crystal; space group; case; functional; remark; result; measured
Li₂SiS₃; Imm2, orthorhombic; temperature: 300, grain: 20; Boltzmann equation in r2SCAN; -; "direction-averaged lattice contribution to the thermal conductivity at 300 K from Boltzmann transport theory at the r2SCAN level 13.17 W m⁻¹ K⁻¹; minimum over directions of the lattice thermal conductivity κl at 300 K from r2SCAN Boltzmann transport 7.51 W m⁻¹ K⁻¹; κL anisotropy (max/min) at 300 K from the r²SCAN phonon BTE 3.03; mean ratio of phonon line width to phonon frequency at 300 K (DFT-BTE, r2SCAN) 1.29 %; off-diagonal fraction κOD/κL at 300 K (BTE, r2SCAN) 1.42 %; mean phonon thermal conductivity κph at 300 K and 20 nm grain size calculated with the r2SCAN functional 4.4 W m⁻¹ K⁻¹"; -
SnCd₄HgCs₂Se₈; C2/c, monoclinic; temperature: 300; Boltzmann equation in r2SCAN+rVV10; -; "direction-averaged lattice contribution to the thermal conductivity at 300 K from Boltzmann transport theory at the r2SCAN level 0.26 W m⁻¹ K⁻¹; minimum over directions of the lattice thermal conductivity κl at 300 K from r2SCAN Boltzmann transport 0.22 W m⁻¹ K⁻¹; κL anisotropy (max/min) at 300 K from the r²SCAN phonon BTE 1.26; mean fractional phonon linewidth ⟨Γ/ω⟩ at T = 300 K from vdW-corrected r²SCAN 7.5 %; relative coherence contribution to the lattice thermal conductivity at 300 K (dispersion-corrected r2SCAN) 63 %"; -
GaO; Pnnm, orthorhombic; temperature: 300; Boltzmann equation in r2SCAN; -; "direction-averaged lattice contribution to the thermal conductivity at 300 K from Boltzmann transport theory at the r2SCAN level 21.53 W m⁻¹ K⁻¹; κ_lat along the lowest-conductivity axis (T = 300 K, r²SCAN) 12.8 W m⁻¹ K⁻¹; κL anisotropy (max/min) at 300 K from the r²SCAN phonon BTE 2.30; mean ratio of phonon line width to phonon frequency at 300 K (DFT-BTE, r2SCAN) 0.89 %; off-diagonal fraction κOD/κL at 300 K (BTE, r2SCAN) 0.48 %"; -
IrSiSe; P2₁/c, monoclinic; temperature: 300, grain: 20; Boltzmann equation in r2SCAN; -; "direction-averaged lattice contribution to the thermal conductivity at 300 K from Boltzmann transport theory at the r2SCAN level 24.58 W m⁻¹ K⁻¹; minimum over directions of the lattice thermal conductivity κl at 300 K from r2SCAN Boltzmann transport 21.55 W m⁻¹ K⁻¹; κL anisotropy (max/min) at 300 K from the r²SCAN phonon BTE 1.27; mean ratio of phonon line width to phonon frequency at 300 K (DFT-BTE, r2SCAN) 0.40 %; off-diagonal fraction κOD/κL at 300 K (BTE, r2SCAN) 0.32 %; mean phonon thermal conductivity κph at 300 K and 20 nm grain size calculated with the r2SCAN functional 4.38 W m⁻¹ K⁻¹"; -
orthorhombic ZnGeN₂; Pna2₁, orthorhombic; temperature: 300; Boltzmann equation in r2SCAN; -; "direction-averaged lattice contribution to the thermal conductivity at 300 K from Boltzmann transport theory at the r2SCAN level 63.87 W m⁻¹ K⁻¹; κ_lat along the lowest-conductivity axis (T = 300 K, r²SCAN) 61.7 W m⁻¹ K⁻¹; κL anisotropy (max/min) at 300 K from the r²SCAN phonon BTE 1.08; mean ratio of phonon line width to phonon frequency at 300 K (DFT-BTE, r2SCAN) 0.72 %; off-diagonal fraction κOD/κL at 300 K (BTE, r2SCAN) 0.32 %"; -
rock-salt LaP; Fm-3m; temperature: 300; Boltzmann equation in r2SCAN; -; "direction-averaged lattice contribution to the thermal conductivity at 300 K from Boltzmann transport theory at the r2SCAN level 13.27 W m⁻¹ K⁻¹; minimum over directions of the lattice thermal conductivity κl at 300 K from r2SCAN Boltzmann transport 13.27 W m⁻¹ K⁻¹; κL anisotropy (max/min) at 300 K from the r²SCAN phonon BTE 1.00; mean ratio of phonon line width to phonon frequency at 300 K (DFT-BTE, r2SCAN) 1.40 %; off-diagonal fraction κOD/κL at 300 K (BTE, r2SCAN) 0.00 %"; -
GaAlF6; R-3; temperature: 300, grain: 20; Boltzmann equation in r2SCAN; -; "direction-averaged lattice contribution to the thermal conductivity at 300 K from Boltzmann transport theory at the r2SCAN level 12.39 W m⁻¹ K⁻¹; minimum over directions of the lattice thermal conductivity κl at 300 K from r2SCAN Boltzmann transport 10.96 W m⁻¹ K⁻¹; κL anisotropy (max/min) at 300 K from the r²SCAN phonon BTE 1.39; mean ratio of phonon line width to phonon frequency at 300 K (DFT-BTE, r2SCAN) 1.46 %; off-diagonal fraction κOD/κL at 300 K (BTE, r2SCAN) 2.96 %; mean phonon thermal conductivity κph at 300 K and 20 nm grain size calculated with the r2SCAN functional 6 W m⁻¹ K⁻¹"; -
NbAlO₄; I4₁md, tetragonal; temperature: 300; Boltzmann equation in r2SCAN; -; "direction-averaged lattice contribution to the thermal conductivity at 300 K from Boltzmann transport theory at the r2SCAN level 6.50 W m⁻¹ K⁻¹; κ_lat along the lowest-conductivity axis (T = 300 K, r²SCAN) 5.50 W m⁻¹ K⁻¹; κL anisotropy (max/min) at 300 K from the r²SCAN phonon BTE 1.28; mean ratio of phonon line width to phonon frequency at 300 K (DFT-BTE, r2SCAN) 3.29 %; off-diagonal fraction κOD/κL at 300 K (BTE, r2SCAN) 10.31 %"; NbAlO4 (C2/m): thermal conductivity = 2 W/(m K) (polycrystal, 90.6% dense, 298 K, laser flash with DSC heat capacity)
Na6LaBi3; R-3m; temperature: 300; Boltzmann equation in r2SCAN; -; "direction-averaged lattice contribution to the thermal conductivity at 300 K from Boltzmann transport theory at the r2SCAN level 0.64 W m⁻¹ K⁻¹; minimum over directions of the lattice thermal conductivity κl at 300 K from r2SCAN Boltzmann transport 0.55 W m⁻¹ K⁻¹; κL anisotropy (max/min) at 300 K from the r²SCAN phonon BTE 1.25; mean ratio of phonon line width to phonon frequency at 300 K (DFT-BTE, r2SCAN) 6.90 %; off-diagonal fraction κOD/κL at 300 K (BTE, r2SCAN) 32.00 %"; -
ScBeAsS; P3m1; temperature: 300, grain: 20; Boltzmann equation in r2SCAN+rVV10; -; "direction-averaged lattice contribution to the thermal conductivity at 300 K from Boltzmann transport theory at the r2SCAN level 18.55 W m⁻¹ K⁻¹; minimum over directions of the lattice thermal conductivity κl at 300 K from r2SCAN Boltzmann transport 16.98 W m⁻¹ K⁻¹; κL anisotropy (max/min) at 300 K from the r²SCAN phonon BTE 1.14; mean ratio of phonon line width to phonon frequency at 300 K (DFT-BTE, r2SCAN) 0.76 %; off-diagonal fraction κOD/κL at 300 K (BTE, r2SCAN) 0.41 %; r²SCAN+rVV10 κl,avg at T = 300 K and grain size d = 20 nm 5.3 W m⁻¹ K⁻¹"; -
Pt₂CdCuO₆; Cmmm, orthorhombic; temperature: 300; Boltzmann equation in r2SCAN+rVV10; without scattering by spins; "direction-averaged lattice contribution to the thermal conductivity at 300 K from Boltzmann transport theory at the r2SCAN level 34.85 W m⁻¹ K⁻¹; lowest directional κL at 300 K (r2SCAN+vdW) 23.39 W m⁻¹ K⁻¹; κL,max/κL,min (r2SCAN+vdW, 300 K) 2.2"; -
LaSiP₂F; Pca2₁, orthorhombic; temperature: 300; Boltzmann equation in r2SCAN; -; "direction-averaged lattice contribution to the thermal conductivity at 300 K from Boltzmann transport theory at the r2SCAN level 3.77 W m⁻¹ K⁻¹; κ_lat along the lowest-conductivity axis (T = 300 K, r²SCAN) 2.96 W m⁻¹ K⁻¹; κph anisotropy (most conductive over least conductive direction) at T = 300 K in r2SCAN 1.6; mode-averaged phonon linewidth normalized by frequency at 300 K with the r2SCAN meta-GGA 1.7 %; off-diagonal fraction κOD/κL at 300 K (BTE, r2SCAN) 6.21 %"; -
zinc blende AlN; -; temperature: 300, grain: 20; Boltzmann equation in r2SCAN; -; "direction-averaged lattice contribution to the thermal conductivity at 300 K from Boltzmann transport theory at the r2SCAN level 312.82 W m⁻¹ K⁻¹; minimum over directions of the lattice thermal conductivity κl at 300 K from r2SCAN Boltzmann transport 312.82 W m⁻¹ K⁻¹; κL anisotropy (max/min) at 300 K from the r²SCAN phonon BTE 1.00; mean ratio of phonon line width to phonon frequency at 300 K (DFT-BTE, r2SCAN) 0.20 %; off-diagonal fraction κOD/κL at 300 K (BTE, r2SCAN) 1.00 %; mean phonon thermal conductivity κph at 300 K and 20 nm grain size calculated with the r2SCAN functional 41.3 W m⁻¹ K⁻¹"; AlN (P63mc): thermal conductivity = 180 W/(m K) (ceramic, sintered)
VBa₃KAs₄; P4̄3n, cubic; temperature: 300; Boltzmann equation in r2SCAN; -; "direction-averaged lattice contribution to the thermal conductivity at 300 K from Boltzmann transport theory at the r2SCAN level 0.76 W m⁻¹ K⁻¹; minimum over directions of the lattice thermal conductivity κl at 300 K from r2SCAN Boltzmann transport 0.76 W m⁻¹ K⁻¹; κL anisotropy (max/min) at 300 K from the r²SCAN phonon BTE 1.00; mode-averaged phonon linewidth normalized by frequency at 300 K with the r2SCAN meta-GGA 2.3 %; r2SCAN coherence fraction κC/(κP + κC) at 300 K 28 %"; -
ZnPbTe₂; R3m, rhombohedral; temperature: 300; Boltzmann equation in r2SCAN+rVV10; -; "direction-averaged lattice contribution to the thermal conductivity at 300 K from Boltzmann transport theory at the r2SCAN level 1.77 W m⁻¹ K⁻¹; minimum over directions of the lattice thermal conductivity κl at 300 K from r2SCAN Boltzmann transport 1.16 W m⁻¹ K⁻¹; κL anisotropy (max/min) at 300 K from the r²SCAN phonon BTE 1.79; mean ratio of phonon line width to phonon frequency at 300 K (DFT-BTE, r2SCAN) 1.86 %; off-diagonal fraction κOD/κL at 300 K (BTE, r2SCAN) 2.05 %"; -
SnGeS2; P21/c; temperature: 300; Boltzmann equation in r2SCAN+rVV10; -; "direction-averaged lattice contribution to the thermal conductivity at 300 K from Boltzmann transport theory at the r2SCAN level 2.11 W m⁻¹ K⁻¹; minimum over directions of the lattice thermal conductivity κl at 300 K from r2SCAN Boltzmann transport 1.18 W m⁻¹ K⁻¹; κL anisotropy (max/min) at 300 K from the r²SCAN phonon BTE 2.84; mean ratio of phonon line width to phonon frequency at 300 K (DFT-BTE, r2SCAN) 1.92 %; off-diagonal fraction κOD/κL at 300 K (BTE, r2SCAN) 7.00 %"; -